Within r²SCAN, CsZnCdBO3Cl2 (space group R3) is found to have a volume of 25.0 Å^3/atom.
Within LDA, Ru5Ni (space group P-6m2) is found to have a density of states within about 0.2 eV of the Fermi energy of 0.933 states/eV per atom.
Within r²SCAN, Hf2Ge (space group I4/mcm) (-3% biaxial strain in the (001) plane) is found to have a density of states within about 0.2 eV of the Fermi energy of 0.431 states/eV per atom, a ΔE vs. the undeformed cell of 35.59 meV per atom and a ⟨σ∥⟩ (tension positive) of -9.921 GPa.
Within SevenNet-l3i5+D3(BJ) (machine-learned potential), CaCd2ZnTe4 (space group R3m) is found to have a formation energy of -0.59 eV per atom.
CdPb2SeTe2 (space group I-4m2) was studied in GGA-PBEsol (remark: without LO-TO splitting), where its highest phonon wavenumber at q = 0 (without LO–TO splitting) equals 143 cm^-1.
CaY2Ag2Au (space group I4mm) was studied in LDA, where its formation energy equals -0.56 eV per atom.
Within r²SCAN, Ba3Zn (space group P4/mmm) is found to have a density of states within about 0.4 eV of the Fermi energy of 1.162 states/eV per atom and a highest Γ-point phonon frequency of the simulation cell of 98.36 cm^-1.
Within SOGGA, MgZrZnSn (space group Pmmm) is found to have a formation energy of -0.38 eV per atom.
Cs2PbF6 (space group P-3m1) was studied in LDA (remark: without LO-TO splitting), where its highest phonon wavenumber at q = 0 (without LO–TO splitting) equals 507 cm^-1.
Within PBE0-1/3, CaGe4O9 (space group C2) (+0.5% biaxial strain in the (010) plane) is found to have a calculated bandgap energy of 6.74 eV.
LuCuO2 (space group R-3m) was studied in MACE-MPA-0 (machine-learned potential), where its wavenumber of the lowest-lying optical phonon at the Brillouin zone centre (negative if imaginary) equals 105.2 cm^-1.
Y5InN6 (space group P2/m) (+2.4% biaxial strain in the (010) plane) was studied in r2SCAN+D3(BJ), where its ΔE vs. the undeformed cell equals 18.19 meV per atom and its ⟨σ∥⟩ (tension positive) equals 8.277 GPa.
Within GGA-PBEsol, Cu2ZnPbTe4 (space group I-42m) (on the lattice of Cu2ZnGeTe4) is found to have a density of states within about 0.2 eV of the Fermi energy of 0.266 states/eV per atom.
CsRbSrSe2O8 (space group R3m) was studied in AM05, where its conduction-band effective mass equals 0.50 m0.
Ga2Al2PSbAs2 (space group Fmm2) was studied in PET-OMat-S (machine-learned potential), where its formation energy equals -0.35 eV per atom.
MoCoPt2 (space group Cmcm) was studied in r²SCAN, where its average distance from Pt to its 12 nearest neighbors equals 2.729 angstrom.
Ba2AuP (space group Fm-3m) was studied in rSCAN, where its calculated direct gap Eg,dir equals 1.119 eV.
hcp elemental magnesium (space group P63/mmc) (-2.4% uniaxial strain along [11-20]) was studied in r2SCAN+D3(BJ), where its volume equals 21.6 Å^3/atom. In the lab, unstrained Mg (P63/mmc) shows a volume of 23.79 Å³/atom (diffraction).
Li2MgZnBi2 (space group P-4m2) was studied in r²SCAN (remark: doubtful: the gap is so narrow that the bands may be inverted), where its directionally averaged hole effective mass (harmonic mean) equals 0.046 m0.
Within HSE12s, Ru2Ni3Ag (space group P4/mmm) is found to have a calculated bandgap energy of 0.00 eV.
Within LDA, Mg3CdO4 (space group C2/m) (on the lattice of Mg3ZnO4) is found to have a calculated bandgap energy of 2.76 eV.
Within HSE06+BSE, barium aluminum sulfide (BaAl2S4) (space group I422) is found to have a BSE refractive index at 589 nm of 2.317.
Cd4SSe2Te (space group P3m1) was studied in PET-OMat-S (machine-learned potential) (remark: without LO-TO splitting), where its highest phonon wavenumber at q = 0 (without LO–TO splitting) equals 257 cm^-1.
Within r2SCAN+rVV10, calcium selenate (CaSeO4) (space group I41/amd) (remark: doubtful) is found to have a directionally averaged hole effective mass (harmonic mean) of 3.222 m0.